DFT results

Task: estimate the r²SCAN result for the (210) facet of Nb12Mn3Ru in Pm-3m.
Answer: surface formation energy 2.5 J m-2

Task: estimate the HSE06 result for B46C13 in P1.
Answer: calculated band gap Eg 3.7 eV

Q: What does r²SCAN give for NaAgCuAuS2 in I-4m2?
A: The V/N is 20 Å³ per atom.

Q: What does r2SCAN+U+rVV10 give for CsFe12Si16O48 in P2?
A: The V/N is 13 Å³ per atom.

Task: estimate the r2SCAN+U result for RbFeO2 in Cc.
Answer: magnetic moment 0.0 μ_B/atom

Q: What does r²SCAN give for TiSiTe3 in P-1?
A: The magnetic moment is 0.0 μ_B/atom.

Q: What does r2SCAN+U give for Sr3LaMo3O12 in P-1?
A: The magnetic moment is 0.0 μ_B/atom.

Task: estimate the SCAN result for K3MoN3 in Cmcm.
Answer: theoretical density 3.10 g/cm3

Q: What does r²SCAN give for antiperovskite Mn3PtN in Pm-3m?
A: The modulus of rigidity is 86 GPa and the elastic modulus is 215 GPa.

Q: What does HSE06 give for MgZr(BO3)2 in P312?
A: The calculated smallest valence-to-conduction band separation at the same k-point is 6.26 eV.

Q: What does r²SCAN give for U3Si in C2/m?
A: The V/N is 19 Å³ per atom.
When U3Si (Pm-3m) is measured, the volume is 20.52 Å³/atom (diffraction).

Q: What does r²SCAN give for ZrRuSe in F-43m?
A: The theoretical density is 8.01 g/cm3 and the energy above the convex hull of competing phases is 275 meV/atom.

Task: estimate the r²SCAN result for Mg2SnGeP4 in Pc.
Answer: bulk modulus 66 GPa

Q: What does r²SCAN give for BeWN2 in Pnnm?
A: The theoretical density is 10.30 g/cm3, the energy above the convex hull of competing phases is 11 meV/atom and the E_coh per atom is 6.24 eV atom⁻¹.

Q: What does r²SCAN give for Pd8InBi2 in Immm?
A: The formation enthalpy is -0.3 eV atom⁻¹.

Q: What does r2SCAN+U give for Ba3Ni2SeO9 in R3m?
A: The formation enthalpy is -1.9 eV atom⁻¹.